Crystal	Space group	Case	experiment	Functional	Remark	Result
Heusler Ni2MnSn	Fm-3m	-	volume 13.85 Å³/atom (diffraction)	LDA	-	volume 13 Å3/atom
Li2GeMoS6	R3	-	-	GGA-PBEsol	-	volume 19 Å3/atom
ordered In₀.₅Al₀.₅Sb	P4̄m2	[100] axis strained uniaxially by +0.5%	-	GGA-PBEsol	without LO-TO splitting	highest Γ-point phonon frequency 307 cm⁻¹
HfGeSi4N8	I-4	-	-	MACE-MPA-0 (machine-learned potential)	-	volume 11 Å3/atom
ordered Ba₀.₅Sr₀.₅Hf₀.₅Zr₀.₅O₃	Pmmm	uniaxially strained by +1% along [001], zero transverse strain	-	GGA-PBEsol	-	mean distance to the closest neighbouring atom 2.244 Å; shortest O–X distance (X in the first shell) 2.071 Å; longest O bond length in the first coordination shell 2.089 Å
ordered Ga₂P₀.₅Sb₀.₅Bi	I4̄2m	-	-	PBE+D3(BJ)	-	theoretical bandgap 0.0 eV
α-CsCl	Pm-3m	at 1 GPa	CsCl (Pm-3m) at ambient pressure: electronic permittivity 2.6; CsCl (cubic, Pm-3m) at ambient pressure: refractive index 1.712 (single crystal, at 300 nm, 298 K)	GGA-PBEsol	-	direction-averaged optical dielectric constant 3.072; long-wavelength index of refraction (isotropic average) 1.753; birefringence Δn (n_e − n_o) 0.000
CoZnSiO₄	Imma	+2% biaxial strain parallel to (100)	-	rigid-ion Morse (force field)	-	energy relative to the unstrained structure 8.376 meV atom⁻¹; average in-plane normal stress (+ tensile, − compressive) 6.562 GPa
Na₄BaCS	P6̄m2	-	-	GGA-PBEsol	-	DOS near E_F (about ±0.2 eV) 0.319 states/eV per atom
CoCu₃	Cmmm	-	-	vdW-DF-C09	-	net spin moment 0.4 Bohr magnetons per atom
ScAl2N3	P3m1	+2% biaxial strain in the (0001) plane	-	GGA-PBE	-	volume 12 Å3/atom
tetragonal BaTiO₃	P4mm	(001) biaxial strain, ε_∥ = -3.6%, ε_⊥ = 0	-	rigid-ion Morse (force field)	doubtful	energy relative to the unstrained structure 42.16 meV atom⁻¹; average in-plane normal stress (+ tensile, − compressive) -16.18 GPa